DFT results

r2SCAN meta-GGA predicts that Hf4NiPd7Sn4 (space group P-43m) has an a-axis lattice constant of 6.523 angstrom, a volumetric mass density of 11.92 g/cm³ and an avg. NN distance r_NN of 2.800 angstrom. HSE06 hybrid DFT gives chalcopyrite AgInSe2 (space group I-42d) an a-axis lattice constant of 6.165 angstrom, a lattice constant c of 11.90 angstrom, a volumetric mass density of 5.590 g/cm³, an avg. NN distance r_NN of 2.622 angstrom, a shortest Se–neighbor distance in the first coordination shell of 2.604 angstrom and a maximum distance from Se to its first-shell neighbors of 2.674 angstrom. When it is measured, a = 6.092, c = 11.64 Å (chalcopyrite) and the density is 5.81 g/cm³ (chalcopyrite, X-ray). r²SCAN+D3(BJ) gives PdTeI2 (space group No. 11) (remark: doubtful: this method may have relaxed the cell to another structure than the given one) an a-axis lattice constant of 7.005 angstrom, a lattice parameter b of 4.027 angstrom, a lattice constant c of 9.344 angstrom, a volumetric mass density of 6.580 g/cm³, an avg. NN distance r_NN of 2.787 angstrom and a ∠(a, c) of the conventional cell of 110.9 deg. HSE06 hybrid DFT gives PbCsBr3 (space group No. 63) (-1% uniaxial strain along [100]) an a-axis lattice constant of 4.488 angstrom, a lattice parameter b of 15.43 angstrom, a lattice constant c of 11.48 angstrom, a volumetric mass density of 4.845 g/cm³, an avg. NN distance r_NN of 3.161 angstrom and a shortest Pb–neighbor distance in the first coordination shell of 3.018 angstrom. As measured, unstrained PbCsBr3 (orthorhombic, Pnma) has a density of 4.86 g/cm³. r²SCAN+D3(BJ) gives CO2 (space group No. 15) (at 3 GPa) an a-axis lattice constant of 5.699 angstrom, a lattice parameter b of 5.766 angstrom, a volumetric mass density of 1.972 g/cm³, an avg. NN distance r_NN of 1.158 angstrom, a shortest C–neighbor distance in the first coordination shell of 1.158 angstrom and a maximum distance from C to its first-shell neighbors of 1.158 angstrom. When CO2 (dry ice, Pa-3) at ambient pressure is measured, the density is 1.56 g/cm³. r²SCAN+rVV10 gives B4N2PSb (space group Cm) (-1% biaxial strain in the (100) plane) an a-axis lattice constant of 13.50 angstrom, a lattice parameter b of 2.637 angstrom, a lattice constant c of 5.292 angstrom, a volumetric mass density of 4.131 g/cm³, an avg. NN distance r_NN of 1.636 angstrom and a shortest B–neighbor distance in the first coordination shell of 1.410 angstrom. r2SCAN meta-GGA gives Nb4Ta5 (space group No. 69) (-1.5% uniaxial strain along [010]) an a-axis lattice constant of 4.693 angstrom, a lattice parameter b of 9.767 angstrom, a lattice constant c of 14.11 angstrom, a volumetric mass density of 13.11 g/cm³, an avg. NN distance r_NN of 2.841 angstrom and a shortest Ta–neighbor distance in the first coordination shell of 2.841 angstrom. rev-vdW-DF2 gives Mo2Se3Te (space group No. 187) an a-axis lattice constant of 3.359 angstrom, a lattice constant c of 26.57 angstrom, a volumetric mass density of 7.119 g/cm³ and an avg. NN distance r_NN of 2.590 angstrom. DFT (PBEsol) gives Sn2Cu3NiCo2 (space group No. 6) (+0.5% uniaxial strain along [001]) an a-axis lattice constant of 4.622 angstrom, a lattice parameter b of 4.220 angstrom, a lattice constant c of 5.342 angstrom, a volumetric mass density of 9.635 g/cm³, an avg. NN distance r_NN of 2.548 angstrom and a shortest Co–neighbor distance in the first coordination shell of 2.520 angstrom. HSE06 hybrid DFT predicts that SnAg2SrS3Se (space group No. 1) (+1.5% uniaxial strain along [010]) has an a-axis lattice constant of 6.353 angstrom, a lattice parameter b of 6.512 angstrom, a lattice constant c of 6.388 angstrom, a volumetric mass density of 4.900 g/cm³, an avg. NN distance r_NN of 2.522 angstrom and a shortest Sr–neighbor distance in the first coordination shell of 3.134 angstrom. r2SCAN meta-GGA gives Zn4Cd3SSe6 (space group No. 8) an a-axis lattice constant of 13.69 angstrom, a lattice parameter b of 4.092 angstrom, a lattice constant c of 12.40 angstrom, a volumetric mass density of 5.306 g/cm³, an avg. NN distance r_NN of 2.473 angstrom and a ∠(a, c) of the conventional cell of 95.76 deg. r2SCAN meta-GGA predicts that CuLa2P2O (space group No. 12) (-1.5% biaxial strain in the (001) plane) has an a-axis lattice constant of 14.88 angstrom, a lattice parameter b of 4.090 angstrom, a lattice constant c of 10.01 angstrom, a volumetric mass density of 5.876 g/cm³, an avg. NN distance r_NN of 2.321 angstrom and a shortest P–neighbor distance in the first coordination shell of 2.213 angstrom. DFT (PBEsol) gives CrAs2 (space group No. 58) (spins parallel) an a-axis lattice constant of 5.368 angstrom, a lattice parameter b of 6.216 angstrom, a lattice constant c of 3.008 angstrom, a volumetric mass density of 6.678 g/cm³ and an avg. NN distance r_NN of 2.444 angstrom. HSE06 hybrid DFT gives Zr3GeO8 (space group No. 121) (at 1.5 GPa) an a-axis lattice constant of 4.994 angstrom, a lattice constant c of 10.42 angstrom, a volumetric mass density of 6.060 g/cm³, an avg. NN distance r_NN of 1.937 angstrom, a shortest O–neighbor distance in the first coordination shell of 1.770 angstrom and a maximum distance from O to its first-shell neighbors of 2.163 angstrom. In the lab, Zr3GeO8 (I-42m) at ambient pressure shows a = 5.005, c = 10.452 Å (diffraction). r2SCAN meta-GGA gives Si2CGe (space group No. 8) (+0.75% biaxial strain in the (001) plane) an a-axis lattice constant of 13.06 angstrom, a lattice parameter b of 3.479 angstrom, a lattice constant c of 8.419 angstrom, a volumetric mass density of 3.819 g/cm³, an avg. NN distance r_NN of 2.067 angstrom and a shortest Si–neighbor distance in the first coordination shell of 1.873 angstrom. r2SCAN meta-GGA predicts that Mo5Ru3Ni2 (space group Cm) (at 5 GPa) has an a-axis lattice constant of 9.941 angstrom, a lattice parameter b of 2.687 angstrom, a lattice constant c of 10.31 angstrom, a volumetric mass density of 10.88 g/cm³, an avg. NN distance r_NN of 2.573 angstrom and a shortest Ni–neighbor distance in the first coordination shell of 2.507 angstrom. r2SCAN meta-GGA predicts that Ti3C2Si (space group P63/mmc) has an a-axis lattice constant of 3.067 angstrom, a lattice constant c of 17.68 angstrom, a volumetric mass density of 4.511 g/cm³, an avg. NN distance r_NN of 2.205 angstrom, a shortest C–neighbor distance in the first coordination shell of 2.087 angstrom and a maximum distance from C to its first-shell neighbors of 2.186 angstrom. Experimentally, it has a = 3.07, c = 17.67 Å and a density of 4.53 g/cm³ (ceramic). DFT (PBEsol) gives MgMnW2O8 (space group P2) (spins parallel) an a-axis lattice constant of 4.707 angstrom, a lattice parameter b of 5.692 angstrom, a lattice constant c of 4.945 angstrom, a volumetric mass density of 7.208 g/cm³ and an avg. NN distance r_NN of 1.883 angstrom. r2SCAN meta-GGA predicts that Cu3AgMo2Nb2 (space group No. 99) (-0.8% biaxial strain in the (001) plane) has an a-axis lattice constant of 3.244 angstrom, a lattice constant c of 11.48 angstrom, a volumetric mass density of 9.292 g/cm³, an avg. NN distance r_NN of 2.639 angstrom, a shortest Mo–neighbor distance in the first coordination shell of 2.633 angstrom and a maximum distance from Mo to its first-shell neighbors of 3.244 angstrom. r2SCAN meta-GGA predicts that Be3Pb3S2Se4 (space group No. 8) (-1.5% uniaxial strain along [010]) has an a-axis lattice constant of 15.27 angstrom, a lattice parameter b of 3.782 angstrom, a lattice constant c of 10.37 angstrom, a volumetric mass density of 5.707 g/cm³, an avg. NN distance r_NN of 2.330 angstrom and a shortest Pb–neighbor distance in the first coordination shell of 2.679 angstrom. DFT (PBEsol) predicts that Hf3Zr2CrN6 (space group P2/m) (-1% uniaxial strain along [100]) has an a-axis lattice constant of 5.380 angstrom, a lattice parameter b of 3.166 angstrom, a lattice constant c of 7.737 angstrom, a volumetric mass density of 10.76 g/cm³, an avg. NN distance r_NN of 2.184 angstrom and a shortest N–neighbor distance in the first coordination shell of 2.140 angstrom. HSE06 hybrid DFT gives Ir5Ta4P5 (space group No. 82) (at 4 GPa) an a-axis lattice constant of 9.109 angstrom, a lattice constant c of 5.843 angstrom, a volumetric mass density of 12.60 g/cm³, an avg. NN distance r_NN of 2.471 angstrom, a shortest P–neighbor distance in the first coordination shell of 2.455 angstrom and a maximum distance from P to its first-shell neighbors of 2.973 angstrom. r2SCAN meta-GGA predicts that CdHg3S4 (space group R3m) (-1.2% uniaxial strain along [11-20]) has an a-axis lattice constant of 4.199 angstrom, a lattice constant c of 41.10 angstrom, a volumetric mass density of 6.749 g/cm³, an avg. NN distance r_NN of 2.559 angstrom, a shortest S–neighbor distance in the first coordination shell of 2.549 angstrom and a maximum distance from S to its first-shell neighbors of 2.571 angstrom. HSE06+D3 gives C6H8O5 (space group P2/c) an a-axis lattice constant of 13.27 angstrom, a lattice parameter b of 3.643 angstrom, a lattice constant c of 16.57 angstrom, a volumetric mass density of 1.696 g/cm³, an avg. NN distance r_NN of 1.086 angstrom and a ∠(a, c) of the conventional cell of 128.5 deg. In the lab, it shows a = 13.487 Å (single crystal, 203 K, single-crystal X-ray diffraction, on the paper's own axes).